According to DFT (r2SCAN), Na3Zr6N8 (P-3m1) has a crystallographic density D<sub>x</sub> of 5.17 g/cm³, an energy above the lowest-energy combination of other phases of 31 meV atom⁻¹, an atomization energy per atom of 6.01 eV/atom and a total DOS at the Fermi energy of 0.19 per eV per atom. At the hybrid DFT (HSE06) level, CdAg<sub>2</sub>SiS<sub>4</sub> (#14) shows a calculated band gap E<sub>g</sub> of 2.35 eV. In the lab, CdAg2SiS4 (Pmn21) shows a band gap of 2.56 eV (powder, diffuse reflectance). At the hybrid DFT (HSE06) level, M-TaSmO<sub>4</sub> (remark: 4f levels left out) shows a calculated direct band gap of 5.86 eV. When it is measured, the optical gap is 3.68 eV (diffuse reflectance). At the DFT (r2SCAN) level, VIr3 (Pm-3m) shows an average vacancy-set energy of 2.64 eV. According to r2SCAN+rVV10, the Er₂RhSi₃ (0001) surface (P6₃/mmc) has an E<sub>surf</sub> of 2.10 J/m2. At the r2SCAN+rVV10 level, RhLa<sub>4</sub>Te<sub>3</sub> (#13) (remark: the magnetic order is undecided) shows a magnetic moment per atom of 0.12 μB/atom. According to DFT (r2SCAN), a (01-12)-oriented surface of HfPd<sub>5</sub>Mg<sub>6</sub>Br<sub>36</sub> (#150) (remark: perhaps lowered by a distortion) has an E<sub>surf</sub> of 0.16 J/m2. At the DFT (r2SCAN) level, LiCdAl3As4 (P-43m) shows a bulk elastic modulus of 66 GPa. According to r2SCAN+rVV10, AlNaTe<sub>2</sub> (#43) has a bulk elastic modulus of 21 GPa. According to the study of adsorption in HSE06+D4 (starting from r2SCAN's structures), the (10-12) surface of NiCuAl3 (P-3m1) has an E<sub>ads</sub>(H) from HSE06+D4 of -0.28 eV. According to hybrid DFT (HSE06), RhGa<sub>3</sub>O<sub>6</sub> (#12) has a calculated direct band gap of 3.29 eV. According to DFT (PBEsol), SnPbPt<sub>2</sub> (#187) has a magnetic moment per atom of 0.00 μB/atom. At the DFT (r2SCAN) level, ReW<sub>4</sub>Si<sub>10</sub> (#87) shows a G of 189 GPa and a Young's modulus of 447 GPa. According to r2SCAN+D4, (C<sub>16</sub>H<sub>17</sub>ONSe)(C<sub>16</sub>H<sub>17</sub>O<sub>2</sub>N) (#1) has a G of 5 GPa and a Young's modulus of 13 GPa. At the DFT (r2SCAN) level, Al<sub>8</sub>Mn<sub>5</sub> (#217) shows a crystallographic density D<sub>x</sub> of 4.41 g/cm³, an energy above the lowest-energy combination of other phases of 11 meV atom⁻¹, an atomization energy per atom of 3.73 eV/atom and a total DOS at the Fermi energy of 0.35 per eV per atom. At the r2SCAN+rVV10 level, Sc2Se3 (Ia-3) shows a magnetic moment per atom of 0.00 μB/atom. At the DFT (r2SCAN) level, PbGeO<sub>4</sub> (#88) shows a bulk elastic modulus of 155 GPa. According to the study of a defect (r2SCAN, against HSE06's band edges), P on S's site in Li8Mg3Zn3S10 (Pmm2) has a defect formation energy E<sub>f</sub> (E<sub>F</sub> at midgap, most favorable chemical potentials) of 1.29 eV and an acceptor-related emission peak energy of 1.86 eV. According to DFT (r2SCAN), Fe<sub>7</sub>Zr<sub>4</sub>Si (#58) has a G of 90 GPa and a Young's modulus of 223 GPa. At the DFT (r2SCAN) level, LiZn5Ti12O30 (Amm2) shows a crystallographic density D<sub>x</sub> of 4.21 g/cm³, an energy above the lowest-energy combination of other phases of 46 meV atom⁻¹, an atomization energy per atom of 6.01 eV/atom and a total DOS at the Fermi energy of 0.26 per eV per atom. According to DFT (r2SCAN), YNi4Ga (Cmmm) has a mean atomic volume of 13.8 Å^3/atom. At the DFT (r2SCAN) level, AlOs<sub>2</sub>Si (#225) shows a calculated band gap E<sub>g</sub> of 0.00 eV. At the DFT (r2SCAN) level, BaLaPd4GeSi3 (P4/mmm) shows an enthalpy of formation of -0.81 eV/atom. At the DFT (r2SCAN) level, interstitial hydrogen (H<sub>i</sub>) in Al<sub>13</sub>Ti<sub>7</sub> (#47) shows a H–host binding energy for a single guest atom of 0.94 eV, a change in cell volume induced by one extra hydrogen atom of 0.7 Å3 and a total magnetic moment of the cell with one extra H atom relative to the pristine cell of 1.72 μ_B.